Q: What does DFT-r2SCAN give for AuCuPdLi (P4/nmm)?
A: The cell volume per atom is 13.7 Å³/atom.

Task: estimate the DFT-r2SCAN result for Ni3V (I4/mmm).
Answer: K0 235 GPa

Q: What does DFT-r2SCAN give for lithium periodate (P2/c)?
A: The heat of formation is -0.73 eV atom⁻¹.

Task: estimate the DFT-r2SCAN result for SrSnF6 (R-3).
Answer: cell volume per atom 19.9 Å³/atom

Task: estimate the r2SCAN+U+rVV10 fit to orders, Monte Carlo result for TaCr2O6 (Pna21).
Answer: TC (energy-mapping method) 307 K

Q: What does DFT-PBE give for lutetium borate (P212121)?
A: The heat of formation is -2.96 eV atom⁻¹.

Task: estimate the DFT-r2SCAN result for Fe4NaO2N3 (Cmc21).
Answer: heat of formation -0.71 eV atom⁻¹

Task: estimate the DFT-r2SCAN result for lithium molybdenum selenide (C2/m).
Answer: heat of formation -0.72 eV atom⁻¹

Task: estimate the DFT-HSE06 result for AgCsSe (I4/m).
Answer: heat of formation -0.80 eV atom⁻¹

Q: What does DFT-PBEsol give for SrAl2ThO6 (I4/mmm)?
A: The cell volume per atom is 10.7 Å³/atom.

Q: What does DFT-HSE06 give for samarium oxybromide (P4/nmm) (remark: 4f levels left out)?
A: The calculated E_gap is 5.53 eV.

Q: What does r2SCAN+U+rVV10 give for Mn2SO6H2 (C2/c)?
A: The theoretical density is 3.44 g cm⁻³ and the energy above the convex hull of competing phases is -14 meV per atom.

Task: estimate the DFT-HSE06 result for TlRhF6 (R-3).
Answer: calculated smallest direct gap 2.94 eV

Q: What does DFT-HSE06 give for HgPb2O2Br2 (C2/m)?
A: The calculated E_gap is 2.99 eV.

In experiments on PbKO2 (P-1), the volume is 17.58 Å³/atom (diffraction).
Q: What does r2SCAN+rVV10 give for PbKO2 (R-3m)?
A: The cell volume per atom is 16.8 Å³/atom.

Task: estimate the r2SCAN+U result for vacancy-ordered double perovskite Cs2PbCl6 (Fm-3m).
Answer: calculated smallest direct gap 1.73 eV

Q: What does HSEsol give for Al2LiNaSe4 (Pm)?
A: The calculated E_gap is 2.81 eV.

Experimentally, BaSi2 (orthorhombic BaSi2 type, Pnma) has a density of 3.68 g/cm³.
Task: estimate the DFT-r2SCAN result for barium disilicide (P63/mmc).
Answer: theoretical density 4.24 g cm⁻³, energy above the convex hull of competing phases 29 meV per atom, crystal binding energy relative to isolated atoms 4.22 eV atom⁻¹ and D(EF) 0.26 per eV per atom

Task: estimate the DFT-r2SCAN result for Mn2CaSrP4 (Amm2).
Answer: theoretical density 3.66 g cm⁻³ and crystal binding energy relative to isolated atoms 3.96 eV atom⁻¹

Task: estimate the DFT-r2SCAN result for Ir7Si (Fm-3m).
Answer: cell volume per atom 14.0 Å³/atom

Task: estimate the DFT-PBE result for AlNbRh2 (Fm-3m).
Answer: heat of formation -0.64 eV atom⁻¹

Task: estimate the DFT (LDA) result for Be2NiTa2 (P4/mbm).
Answer: cell volume per atom 11.9 Å³/atom

When SnTiO3 (R-3) is measured, the band gap is 1.82 eV (powder, diffuse reflectance).
Q: What does GW (G₀W₀@r2SCAN) give for cubic SnTiO3 (Pm-3m)?
A: The calculated E_gap is 2.29 eV.

Q: What does r2SCAN+rVV10 give for MnSbClF4 (P-1)?
A: The maximum atomic magnetic moment μ_max is 4.10 μ_B, the μ0M is 0.00 T and the min(E_non-FM) − EFM is -28 meV per magnetic atom.